Calculations on InGaSe2 (space group I222) (+0.75% biaxial strain in the (001) plane) with PBEsol yield an energy relative to the unstrained cell of 0.531 meV/atom and a mean in-plane stress, positive in tension of 0.530 GPa. With r2SCAN, we obtain for monoclinic ordered Ge₁.₅Si₁.₅N₄ (space group Pm, No. 6) ((001) biaxial strain, ε = +0.75%) a longest distance from Si to its first shell of neighbours of 1.789 Å and a strain normal to the (001) plane of -0.569 %. Calculations on orthorhombic GeSb₂Se₂Te₂ (space group Imm2, No. 44) (at p = 1 GPa) with r2SCAN yield a volume of 29.3 Å³ per atom. Calculations on Li3V8ZnO16 (space group P-4m2) with PBE+U yield a magnetic moment of 0.00 μB per atom. Calculations on orthorhombic SrSi₆N₈ (space group Imm2, No. 44) with PET-OMat-S (machine-learned potential) yield a formation energy of -1.17 eV per atom. Experiment gives Zr (P63/mmc) a density of 6.506 g/cm³ (at STP). Calculations on cubic zirconium (space group Fm-3m, No. 225) with PBE yield a lattice constant a of 4.528 Å, a density of 6.525 g/cm³ and a mean distance to the nearest neighbour of 3.202 Å. With PET-OMAD-S (machine-learned potential), we obtain for rhombohedral In₄AlAs₂Sb₃ (space group R3m, No. 160) a shear modulus (Hill average) of 22.25 GPa, a Young's modulus (Hill average) of 57.53 GPa, an elastic constant C11 of 80.03 GPa, an elastic constant C12 of 30.39 GPa, an elastic constant C13 of 27.37 GPa and an elastic constant C33 of 86.57 GPa. Experimentally, NbN (hexagonal epsilon-NbN, P63/mmc) has a bulk modulus of 373.3 GPa (ceramic, 300 K, ultrasonic interferometry). Calculations on WC-type niobium mononitride with MACE-MPA-0 (machine-learned potential) yield a bulk modulus of 408 GPa.